Computed values

compound & space group & system & observed & theory & remark & result \\
\hline
Ag$_{2}$AlBC$_{2}$ & No. 187 & lattice fixed to that of Na$_{2}$AlBC$_{2}$ & - & DFT (PBEsol) & - & computed band gap 0.0 eV \\
K$_{2}$NaCl$_{3}$ & No. 164 & P3m1-ordered, unlike-pair fraction 17% & - & DFT (PBE) & - & density 1.974 g/cm³; mean distance to the nearest neighbour 3.062 Å; lattice constant a 4.339 Å; lattice constant c 21.42 Å \\
Al6N5As & P3m1 & - & - & DFT (PBE) & - & formation energy -1.1 eV/atom \\
BaSrZr$_{2}$O$_{6}$ & No. 38 & under uniaxial strain of +2.4% in the [001] direction & - & DFT (PBEsol) & - & volume 15 Å³/atom \\
gallium selenide & - & two-dimensional structure & - & DFT (r2SCAN) & - & hole mass (harmonic mean over directions) 2.828 m_e \\
ordered Ge$_{0.25}$Si$_{0.75}$O$_{2}$ & No. 5 & - & - & DFT (r2SCAN) & - & computed smallest direct gap 5.553 eV \\
CdMnAsCl & No. 187 & - & - & DFT-LDA & doubtful & density of states within about 0.2 eV of the Fermi level 0.111 states/eV per atom; spin polarisation near the Fermi level -12.17 % \\
As8Te9 & R-3m & -1.5% biaxial strain in the (0001) plane, other dimensions held & - & PBE+D3(BJ) & - & mean distance to the nearest neighbour 2.808 Å; shortest distance from As to its first shell of neighbours 2.609 Å; longest distance from As to its first shell of neighbours 2.941 Å \\
CsRbMgSe$_{2}$ & No. 115 & - & - & PET-OMat-S+D3(BJ) (machine-learned potential) & - & bulk modulus 25 GPa \\
ordered AlP$_{0.25}$As$_{0.75}$ & No. 38 & - & - & DFT (PBEsol) & - & volume 22 Å³/atom \\
Mg$_{2}$TlAl & No. 216 & lattice fixed to that of Mg$_{2}$TlIn & - & DFT (r2SCAN) & - & density of states within about 0.2 eV of the Fermi level 0.406 states/eV per atom \\
AgHZnP$_{2}$O$_{7}$ & No. 2 & - & - & MACE-MPA-0 (machine-learned potential) & without LO-TO splitting & highest zone-center phonon frequency 2599 cm-1 \\
titanium orthosilicate & No. 3 & +3% strain along [001], no Poisson relaxation & - & DFT (PBE) & - & computed smallest direct gap 3.954 eV \\
3C-silicon carbide & - & +3% biaxial (111) strain at constant perpendicular cell length & unstrained SiC (3C, F-43m): hole mass = 0.45 m_e & GFN1-xTB (tight binding) & - & hole mass (harmonic mean over directions) 0.749 m_e; energy relative to the unstrained cell 31.15 meV/atom; mean in-plane stress, positive in tension 13.83 GPa \\
Fe$_{7}$CoPdNi$_{5}$ & No. 99 & biaxial ε$_{∥}$ = -1.5%, (001) plane & - & DFT (PBEsol) & - & lattice constant a 2.477 Å; lattice constant c 25.07 Å; density 9.174 g/cm³; mean distance to the nearest neighbour 2.475 Å; shortest distance from Co to its first shell of neighbours 2.467 Å; longest distance from Co to its first shell of neighbours 2.477 Å \\
Mo2Se3Te & P-3m1 & P-3m1 order with 24% unlike pairs & - & PBE+D3(BJ) & - & energy relative to the P3m1 order with 6% unlike pairs 1.081 meV/atom \\
Sc5GaN6 & P-3m1 & - & - & DFT (PBEsol) & - & elastic constant C33 436.2 GPa; elastic constant C44 121.8 GPa; Poisson's ratio (Hill average) 0.235; longitudinal speed of sound in a polycrystal 9.093 km/s; transverse speed of sound in a polycrystal 5.352 km/s; elastic Debye temperature 797.7 K \\
ordered Cd$_{0.5}$Zn$_{0.5}$Te & No. 156 & under uniaxial strain of -3% in the [11$\bar{2}$0] direction & - & MACE-MPA-0 (machine-learned potential) & - & volume 33 Å³/atom \\
TaSi & No. 65 & - & - & PET-OMat-S (machine-learned potential) & - & volume 16 Å³/atom \\
bismuth bromide & - & two-dimensional structure & - & DFT (PBE) & - & ionization energy 7.3 eV \\
HfZr$_{2}$TiO$_{8}$ & No. 12 & - & - & SevenNet-l3i5 (machine-learned potential) & - & formation energy -3.3 eV/atom \\
CrFePtNi & Pmm2 & - & - & DFT (r2SCAN) & - & net magnetic moment 0.0 μB/atom \\
In2AlP3 & I-4m2 & on the lattice of In2AlAs3 & - & DFT (PBEsol) & - & bulk modulus 43 GPa \\
1T-tin disulfide & - & at p = 1.5 GPa & SnS2 (P-3m1) at ambient pressure: smallest direct gap = 2.88 eV (optical measurement) & GW (G₀W₀@PBE) & - & computed smallest direct gap 2.450 eV \\
Li$_{2}$MnNbO$_{4}$ & No. 74 & biaxial ε$_{∥}$ = -0.75%, (010) plane & - & MACE-MPA-0 (machine-learned potential) & - & energy relative to the unstrained cell 0.704 meV/atom; mean in-plane stress, positive in tension -1.435 GPa \\
Sc$_{5}$In$_{2}$N$_{7}$ & No. 166 & +2.25% biaxial (0001) strain at constant perpendicular cell length & - & DFT (r2SCAN) & - & mean electron effective mass 0.56 m_e \\
2H-silver & - & biaxial ε$_{∥}$ = +1.5%, (0001) plane & - & PBE+D3(BJ) & - & lowest optical phonon at the zone centre (negative if imaginary) 77.62 cm⁻¹ \\
Ba$_{3}$ZrTi$_{2}$O$_{9}$ & No. 25 & at p = 3 GPa & - & r2SCAN+rVV10 & - & mean electron effective mass 0.82 m_e \\
ZrMoSe$_{4}$ & No. 187 & - & - & PET-OMAD-S (machine-learned potential) & doubtful: it includes the strain energy of another functional's geometry & formation energy -0.9 eV/atom \\
In$_{4}$Te$_{2}$SeS & No. 156 & under uniaxial strain of +1% in the [11$\bar{2}$0] direction & - & PET-OMat-S+D3(BJ) (machine-learned potential) & - & volume 32 Å³/atom \\
lead titanate & No. 221 & lattice fixed to that of PbHfO$_{3}$ & unstrained PbTiO3 (P4mm): bulk modulus = 81.56 GPa & DFT (PBE) & - & bulk modulus 88 GPa \\
SnZn$_{3}$O$_{4}$ & No. 8 & - & - & DFT (PBEsol) & - & mean electron effective mass 0.61 m_e \\